With DFT-LDA, we obtain for BrCl2Rb (space group R-3m) (remark: without LO-TO splitting) a highest Γ-point phonon frequency of 279 cm⁻¹.

Calculations on HfZrSiP (space group P-6m2) with PET-MAD-S 1.6 (machine-learned potential) (remark: without LO-TO splitting) yield a highest Γ-point phonon frequency of 373 cm⁻¹.

Calculations on InOS2Y (space group P4/nmm) with MACE-MPA-0 (machine-learned potential) (remark: without LO-TO splitting) yield a highest Γ-point phonon frequency of 531 cm⁻¹.

Calculations on Co4Ge4TaTi3 (space group Pmm2) with MACE-MPA-0 (machine-learned potential) (remark: without LO-TO splitting) yield a highest Γ-point phonon frequency of 293 cm⁻¹.

Calculations on PbSn2Te3 (space group P-3m1) with vdW-DF2 (remark: without LO-TO splitting) yield a highest Γ-point phonon frequency of 115 cm⁻¹.

Calculations on AlCoNbNi (space group F-43m) with revTPSS (remark: doubtful: the cell isn't fully relaxed; without LO-TO splitting) yield a highest Γ-point phonon frequency of 319 cm⁻¹.

Calculations on MgN5Ti4 (space group Immm) with PET-MAD-S 1.6 (machine-learned potential) (remark: without LO-TO splitting) yield a highest Γ-point phonon frequency of 596 cm⁻¹.

With SevenNet-l3i5 (machine-learned potential), we obtain for ClErLa2O4 (space group P4/mmm) (remark: not the ground state; without LO-TO splitting) a highest Γ-point phonon frequency of 545 cm⁻¹.

With DFT (PBEsol), we obtain for FeRhPd2 (space group P4/mmm) (remark: without LO-TO splitting) a highest Γ-point phonon frequency of 233 cm⁻¹.

With MACE-MPA-0 (machine-learned potential), we obtain for CoNb8 (space group I4/mmm) (remark: without LO-TO splitting) a highest Γ-point phonon frequency of 215 cm⁻¹.

Calculations on Ti5ZnGe2 (space group I4/mmm) with SevenNet-0 (machine-learned potential) (remark: without LO-TO splitting) yield a highest Γ-point phonon frequency of 269 cm⁻¹.

With optPBE-vdW, we obtain for La2MgTe4 (space group R-3m) (remark: without LO-TO splitting) a highest Γ-point phonon frequency of 207 cm⁻¹.

Calculations on Co2U (space group Fd-3m) with r2SCAN meta-GGA (remark: doubtful; without LO-TO splitting) yield a highest Γ-point phonon frequency of 352 cm⁻¹.

With rVV10, we obtain for C11H12FIN4O3 (space group P1) (at 2 GPa) (remark: without LO-TO splitting) a highest Γ-point phonon frequency of 3533 cm⁻¹.

With WC, we obtain for rock salt indium(III) nitride (space group Fm-3m) (-2.4% biaxial strain in the (001) plane, other dimensions held) (remark: without LO-TO splitting) a highest Γ-point phonon frequency of 356 cm⁻¹. In experiments on InN (F-43m), the highest zone-centre phonon is 457 cm⁻¹ (film, Raman scattering).

Calculations on C9H5N (space group P-1) with r²SCAN+D3(BJ) (remark: without LO-TO splitting) yield a highest Γ-point phonon frequency of 3212 cm⁻¹.

Calculations on ordered Sc1.5In0.5BN3 (space group Amm2) with PET-MAD-S 1.6 (machine-learned potential) (remark: without LO-TO splitting) yield a highest Γ-point phonon frequency of 1260 cm⁻¹.

Calculations on InNbRuSc (space group P4mm) with DFT (PBEsol) (remark: without LO-TO splitting) yield a highest Γ-point phonon frequency of 244 cm⁻¹.

Calculations on a free-standing 2D crystal of CdSeSnTe (-1% biaxial strain in its plane) with DFT-LDA (remark: doubtful: the smearing may have much effect on the result; without LO-TO splitting) yield a highest Γ-point phonon frequency of 187 cm⁻¹.

Calculations on Ge2NiVZr2 (space group P-4m2) with MACE-MPA-0 (machine-learned potential) (remark: without LO-TO splitting) yield a highest Γ-point phonon frequency of 285 cm⁻¹.

Calculations on N2Na2Si (space group C2/m) with PET-OMat-S+D3(BJ) (machine-learned potential) (remark: without LO-TO splitting) yield a highest Γ-point phonon frequency of 1242 cm⁻¹.

With DFT-LDA, we obtain for carbon dioxide (space group Cmce) (at 2 GPa) (remark: without LO-TO splitting) a highest Γ-point phonon frequency of 2399 cm⁻¹. In the lab, CO2 (alpha-CO2 (cubic), Pa-3) shows a highest zone-centre phonon of 2344 cm⁻¹ (film, 65 K, infrared transmission spectroscopy).

Calculations on BF2KO3Zn2 (space group R32) with DFT (PBEsol) (remark: without LO-TO splitting) yield a highest Γ-point phonon frequency of 1267 cm⁻¹.

Calculations on CdSe2Te (space group C2/m) with r²SCAN+D3(BJ) (remark: without LO-TO splitting) yield a highest Γ-point phonon frequency of 193 cm⁻¹.